Calculated properties

In the lab, BaPb3 (R-3m) shows a formation enthalpy of -42 kcal/mol, or -0.455 eV/atom (298 K).
Task: estimate the PET-MAD-S 1.6 (machine-learned potential) result for BaPb3 [R-3m, rhombohedral].
Answer: formation energy from the elements -0.5 eV per atom

Q: What does DFT-PBEsol give for a (110) film of GaBi (about 9 Å thick)?
A: The E_vac − E_CBM is 4.0 eV.

Task: estimate the DFT (LDA) result for substitutional vanadium on the Hf site (site 1 of 3) in Hf3TaNb2N6 [P3m1, trigonal] (1 in every 12 substituted).
Answer: unit-cell parameter a 2.998 angstrom, unit-cell parameter c 16.29 angstrom, mean dopant–neighbour distance over the 6 closest atoms 2.153 angstrom and atomic volume change ΔΩ/Ω_0 -1.064 %

Task: estimate the DFT-PBEsol result for a neutral Te vacancy (next to 3 Re) in NbRe3S4Te4 [R3m] (24-atom cell).
Answer: average nearest-neighbor outward relaxation at the defect site 0.010 angstrom and maximum atomic displacement in the host lattice 0.065 angstrom

Task: estimate the PBE+D3(BJ) result for In3GaSe3S [Cm, monoclinic].
Answer: formation energy from the elements -0.5 eV per atom

Task: estimate the DFT-PBEsol result for the (001) face of B1 InN (13.9-Å-thick slab) (remark: doubtful).
Answer: electronic density of states near the Fermi level (within about 0.2 eV) 0.056 states/eV per atom

Q: What does PBE+D3(BJ) give for the (110) face of B3 AlP (5.8-Å-thick slab)?
A: The surface energy per unit area is 1.2 J m⁻².

Experiment gives CdS (F-43m) a volume of 24.81 Å³/atom (diffraction).
Task: estimate the DFT (LDA) result for hawleyite (CdS).
Answer: volume 24 Å^3/atom

Q: What does DFT (r2SCAN) give for the (110) face of FeCo2Ni3 [P4mm, tetragonal] (5.2-Å-thick slab)?
A: The work function is 4.6 eV.

Task: estimate the DFT (r2SCAN) result for a two-dimensional (2D) nanosheet of PbSb2Te4 [R-3m, rhombohedral] (1 ML) (remark: doubtful: it includes the strain energy of another functional's geometry).
Answer: formation energy from the elements -0.2 eV per atom

Q: What does optB88-vdW give for the C_N defect (site 2 of 2) in beta-Ge3N4 (1 in every 16 substituted)?
A: The net spin magnetic moment per cell is 1 Bohr magnetons and the maximum spin magnetic moment on a single atom is 0.719 Bohr magnetons.

Task: estimate the DFT (LDA) result for the (11-20) face of InGaPSb [P3m1, trigonal] (6.3-Å-thick slab).
Answer: E_vac − E_CBM 4.8 eV